Calculated properties

ScGa2AlO6 (space group R3), +3% biaxial strain in the (0001) plane
functional: MACE-MPA-0 (machine-learned potential)
atomic volume: 10.5 Å³/atom

rhombohedral AlInO6Sc2 (space group #146)
functional: DFT-LDA
effective mass of electrons: 0.47 m0

TiNbO4 (space group Pmma), -2.25% uniaxial strain along [010]
functional: r2SCAN meta-GGA
atomic volume: 18.1 Å³/atom

orthorhombic AuNi3 (space group #44), +1.5% biaxial strain parallel to (010), zero out-of-plane strain
functional: DFT-LDA
density of states within about 0.2 eV of the Fermi energy: 1.804 states/eV per atom
average Fermi velocity: 1.642 10⁵ m/s
spin polarization near the Fermi level: -76.47 %
largest on-site spin moment: 0.544 μB

Pd2SeTe (space group P-6m2)
functional: PET-OMAD-S (machine-learned potential)
heat of formation: -0.32 eV atom⁻¹

monoclinic AlGaInN3 (space group #8)
functional: PET-OMAD-S (machine-learned potential)
incompressibility: 165 GPa

rutile CoF2, biaxially strained by -3.6% in the (001) plane
functional: r2SCAN meta-GGA
a-axis lattice constant: 4.490 Å
lattice parameter c: 3.293 Å
ρ_calc: 4.848 g/cm^3
mean nearest-neighbor separation: 1.946 Å
minimum first-shell coordination distance d_min of Co: 1.946 Å
distance from cobalt to the furthest atom in its first coordination sphere: 2.055 Å
measured: unstrained CoF2 (P42/mnm): density = 4.46 g/cm³ (298 K); unstrained CoF2 (rutile, P42/mnm): a = 4.7, c = 3.18 Å

monoclinic HORb (space group #11)
functional: PET-OMAD-S (machine-learned potential)
atomic volume: 16.5 Å³/atom

monoclinic ordered Sc0.8In0.2N (space group #12)
functional: r2SCAN meta-GGA
minimum first-shell coordination distance d_min of In: 2.320 Å
distance from indium to the furthest atom in its first coordination sphere: 2.325 Å

trigonal Be3HgS3Se (space group #156)
functional: DFT (PBE)
C33: 181.8 GPa
C44: 22.81 GPa
Voigt-Reuss-Hill Poisson ratio ν_VRH: 0.298
aggregate compressional wave velocity VP: 4.995 km/s
transverse elastic wave velocity in the polycrystal: 2.681 km/s
elastic-constant Debye temperature TD: 341.9 K

monoclinic ordered Ge0.5Si2.5N4 (space group #6), biaxially strained by -1.5% in the (001) plane
functional: GFN1-xTB (tight binding)
hole effective mass (harmonic mean over directions): 1.900 m0
strain energy: 5.250 meV/atom
mean in-plane stress (negative in compression): -4.930 GPa

monoclinic Cu2NiSn (space group #6), -1% uniaxial deformation along [100]
functional: DFT (PBEsol)
atomic volume: 13.2 Å³/atom
measured: unstrained Cu2NiSn (Fm-3m): volume = 13.26 Å³/atom (diffraction)

orthorhombic ordered Hf0.25Ti0.75O2 (space group #21), biaxially strained by +3% in the (100) plane
functional: GFN1-xTB (tight binding)
atomic volume: 11.1 Å³/atom

monoclinic AlFeN2O8 (space group #5)
functional: SevenNet-l3i5 (machine-learned potential)
minimum optical phonon frequency ω_min at the Γ point (imaginary modes negative): 103.0 1/cm

CdCl4Mn, isolated sheet, uniaxially strained in-plane by +1%, normal to a shortest lattice vector
functional: DFT (PBEsol)
E_vac − E_CBM: 4.39 eV

trigonal COTl2 (space group #156)
functional: SevenNet-l3i5 (machine-learned potential)
heat of formation: 0.54 eV atom⁻¹

GeTe, isolated sheet, both in-plane lattice constants changed by -0.5%
functional: DFT (PBEsol)
remark: without LO-TO splitting
highest phonon wavenumber at q = 0 (without LO–TO splitting): 195 1/cm

hexagonal AlC4SiTi6 (space group #187), at 4 GPa
functional: revPBE
density of states within about 0.4 eV of the Fermi energy: 0.307 states/eV per atom

tetragonal SbSn (space group #123)
functional: PET-OMAD-S (machine-learned potential)
atomic volume: 28.3 Å³/atom
measured: SbSn (Fm-3m): volume = 28.79 Å³/atom (diffraction)

rutile O2Ti, biaxially strained by -1.5% in the (001) plane
functional: GW (G0W0 from PBE)
calculated Eg^dir: 3.259 eV
measured: unstrained O2Ti (rutile, P42/mnm): smallest direct gap = 3.2 eV

cubic AlMo2 (space group #225)
functional: DFT (PBEsol)
density of states within about 0.2 eV of the Fermi energy: 1.188 states/eV per atom
average Fermi velocity: 3.511 10⁵ m/s

tetragonal Co2Fe2Mn (space group #107)
functional: rSCAN
remark: doubtful: it includes the strain energy of another functional's geometry
heat of formation: 0.54 eV atom⁻¹

cubic O4SiZr (space group #216), keeping the TiSiO4 lattice
functional: DFT (PBEsol)
calculated E_gap: 5.15 eV
measured: unstrained O4SiZr (I41/amd): band gap = 7.1 eV (estimate from synchrotron-excited luminescence spectra)

trigonal ordered Ta0.5Nb0.5N (space group #164)
functional: r2SCAN+rVV10
density of states within about 0.2 eV of the Fermi energy: 0.476 states/eV per atom

cubic CsH6MnRb (space group #216)
functional: DFT (PBE)
heat of formation: -0.11 eV atom⁻¹

tetragonal C2N3Ti5 (space group #139), biaxially strained by +0.5% in the (110) plane
functional: DFT (PBE)
atomic volume: 9.9 Å³/atom

trigonal AlGaInP3 (space group #156)
functional: GFN1-xTB (tight binding)
Hill-averaged shear modulus GH: 31.28 GPa
modulus of elasticity (Hill average): 81.74 GPa
C11: 111.7 GPa
C12: 52.18 GPa
C13: 40.11 GPa
C33: 147.3 GPa

spinel Cr2FeS4, -1.5% biaxial strain parallel to (001), zero out-of-plane strain
functional: DFT (PBE)
remark: not the ground state
magnetization M: 1.35 Bohr magnetons per atom
measured: unstrained Cr2FeS4 (normal spinel, Fd-3m): saturation moment per atom = 0.2686 μB (single crystal, 4.2 K, SQUID magnetometry)

tetragonal BrIK6O2 (space group #123)
functional: r2SCAN meta-GGA
effective mass of electrons: 0.37 m0

LaYAl2O6 (space group R32)
functional: DFT (PBE)
heat of formation: -3.26 eV atom⁻¹

LiBe2Ge2 (space group P4/nmm)
functional: DFT-LDA
ρ_calc: 4.102 g/cm^3
mean nearest-neighbor separation: 2.361 Å
a-axis lattice constant: 3.701 Å
lattice parameter c: 10.06 Å
mean Li-site bond distance (CN = 16): 2.985 Å

trigonal Te (space group P3121), at 4.5 GPa
functional: PBE+D3(BJ)
remark: without LO-TO splitting
highest phonon wavenumber at q = 0 (without LO–TO splitting): 131 1/cm
measured: Te (P3221) at ambient pressure: highest zone-centre phonon = 142 cm⁻¹ (Raman)